Calculated properties

## orthorhombic B3N2P (#21)
HSEsol results
theoretical band gap: 2.31 eV

## Sc4GaN5 (I4/m), on the lattice of Sc4InN5
HSE06 results
theoretical band gap: 1.67 eV

## orthorhombic ordered Sc0.5Ga0.5BN2 (#65)
LDA results
theoretical band gap: 0.00 eV

## orthorhombic MgGeZn2O4 (#25)
HSE06 results
theoretical band gap: 2.50 eV

## Ca2SnP2 (Cmc21)
mBEEF results
theoretical band gap: 0.92 eV

## tetradymite (Bi2Te2S) (R-3m), +2.4% shear strain between [11-20] and [0001]
rev-vdW-DF2 results
theoretical band gap: 0.25 eV
experiment: unstrained Bi2Te2S (R-3m): band gap 0.22 eV (polycrystal, from the Seebeck coefficient against temperature)

## monoclinic ScBS3 (#12)
PBEsol results
theoretical band gap: 0.87 eV

## tetragonal CoAl4 (#139), +1.12% shear strain between [110] and [001]
PBEsol results
theoretical band gap: 0.00 eV

## hexagonal vanadium diphosphide (#191)
PBEsol results
theoretical band gap: 0.00 eV

## orthorhombic Hf2O (#58)
HSE06 results
theoretical band gap: 0.00 eV

## ScAlN2 (P4/mmm), +2.4% biaxial strain in the (001) plane, other dimensions held
HSE06 results
theoretical band gap: 1.92 eV

## trigonal B4N3As (#156), +2.4% biaxial strain in the (0001) plane, other dimensions held
BLYP results
theoretical band gap: 0.00 eV

## trigonal AcHgO6I (#149), +1% biaxial strain in the (10-10) plane
DD-RSH-CAM results
theoretical band gap: 4.68 eV

## La2CuGaSb (P4/mmm)
HSE06 results
theoretical band gap: 0.00 eV

## tetragonal ordered Hf0.5Ti1.5Pd (#99)
HSE06 results
theoretical band gap: 0.00 eV

## tetragonal ordered CuGa0.5Al0.5Te2 (#121), on the lattice of Cu2InAlTe4
HSE06 results
theoretical band gap: 0.92 eV
experiment: CuGa0.5Al0.5Te2 (alloy, I-42d): band gap 1.65 eV (film, optical absorption)

## trigonal YSc2Ga3N6 (#164), on the lattice of YSc2Al3N6
RS-DDH results
theoretical band gap: 1.10 eV

## orthorhombic Ca3Y2LuRh6 (#65)
r2SCAN+D3(BJ)-ATM results
theoretical band gap: 0.00 eV

## FrHO (Cmc21)
PBEsol+SOC results
theoretical band gap: 2.95 eV

## rhombohedral ordered Cd0.4Zn0.6S0.4Se0.6 (#160)
HSE06 results
theoretical band gap: 1.77 eV

## monoclinic CaPbC4N4S4 (#5)
HSE06 results
theoretical band gap: 3.78 eV

## hexagonal CsScS2 (#194)
DD-r2SCANH results
theoretical band gap: 3.24 eV

## orthorhombic PbGe (#25), on the lattice of SnGe
LDA results
theoretical band gap: 0.00 eV

## tetragonal Ru2SiP (#123)
HSE06 results
theoretical band gap: 0.00 eV